Ir2Co3Rh [#25] by WC → density of states within about 0.2 eV of the Fermi level 1.341 states/eV per atom, spin polarisation near the Fermi level -21.00 %, largest spin moment on one atom 1.714 μB
V2NiAl2B2 [Cmmm], -1% biaxial strain in the (001) plane by PBEsol → density of states within about 0.2 eV of the Fermi level 0.602 states/eV per atom, energy relative to the unstrained cell 2.541 meV/atom, mean in-plane stress, positive in tension -3.884 GPa
Co7NiGe4 [#12] by optB88-vdW → net moment 0.18 μB per atom
Fe3Ir2Pt4Ni3 [#10] by PBEsol → energy of formation -0.10 eV per atom
Co3AlS4 [#121] by PBEsol → density of states within about 0.2 eV of the Fermi level 0.929 states/eV per atom, spin polarisation near the Fermi level -6.67 %, largest spin moment on one atom 0.964 μB
C2H5N11O2 [#2], P = 1.5 GPa by rVV10 → volume 9.6 Å³ per atom [experiment: C2H5N11O2 (P-1) at ambient pressure: volume = 10.44 Å³/atom (153 K, diffraction)]
MgCdHg2S4 [#160] by r2SCAN → hole mass (harmonic mean over directions) 0.255 m_e, shear modulus (Hill average) 16.57 GPa, Young's modulus (Hill average) 45.42 GPa, elastic constant C11 86.42 GPa, elastic constant C12 47.65 GPa
CoPd [Pm-3m] by AM05 → net moment 1.11 μB per atom [experiment: CoPd (Fm-3m): saturation moment per atom = 1.16 μB (extrapolated to 0 K and infinite field, magnetic induction)]
Sr3CaAu6Ag2 [F222], at 1 GPa by GAM → density of states within about 0.4 eV of the Fermi level 0.335 states/eV per atom
Sc4PtPd2Zn [#166] by MACE-MPA-0 (machine-learned potential) → elastic constant C44 34.20 GPa, Poisson's ratio (Hill average) 0.321, longitudinal speed of sound in a polycrystal 4.431 km/s, transverse speed of sound in a polycrystal 2.275 km/s, elastic Debye temperature 288.4 K
Zr6PdSn [#143] by PBEsol → density of states within about 0.4 eV of the Fermi level 0.946 states/eV per atom
InHgGaF6 [#149] by PBEsol → hole mass (harmonic mean over directions) 1.149 m_e, median energy of the optical transitions 5.335 eV